DFT results

formula & symmetry & system & theory & cell volume per atom [A^3/atom] & experimental value \\
\hline
Al$_{5}$B$_{2}$P$_{2}$As$_{5}$ & R3m & - & PET-MAD-S 1.6 (machine-learned potential) & 19.6 & - \\
YZrCu & P4/nmm & - & PBEsol & 21.7 & - \\
Zn5CdSe6 & P31m & - & WC & 23.8 & - \\
KCa$_{2}$InBr$_{6}$ & R3 & - & PBEsol & 33.8 & - \\
beta-GaSe & P63/mmc & at 0.5 GPa & rev-vdW-DF2 & 24.6 & GaSe (P63/mmc) at ambient pressure: volume 24.13 Å³/atom (diffraction) \\
Mg$_{5}$InAl & P4/mmm & - & r2SCAN & 23.2 & - \\
LaRhSiN & P4/nmm & - & optB88-vdW & 16.6 & - \\
La$_{2}$PtAl$_{3}$ & R-3m & pressure: 1 GPa & HSE06 & 21.0 & - \\
KInO$_{2}$ & P6$_{3}$/mmc & - & PBE0 & 14.5 & - \\
SnSSe & Pmn2$_{1}$ & - & r2SCAN+D3(BJ) & 24.7 & - \\
PbZrO$_{3}$ & Imma & - & r2SCAN+rVV10 & 14.0 & PbZrO3 (Pbam): volume 14.27 Å³/atom (100 K, diffraction) \\
MnCoPtNi & Pmmm & -0.75% isotropic strain within the (001) plane & HSE06 & 13.6 & - \\
Al$_{2}$NP & P3m1 & +1% isotropic strain within the (0001) plane & BLYP & 16.3 & - \\
La$_{6}$Sb$_{3}$Se$_{2}$S & C2/m & - & r2SCAN & 31.6 & - \\
ScGe$_{2}$SbTe$_{5}$ & Cm & - & PET-OMat-S (machine-learned potential) & 31.2 & - \\
Hg3In3As2PSe3 & Cm & +1.5% biaxial strain in the (010) plane & HISS+SOC & 28.2 & - \\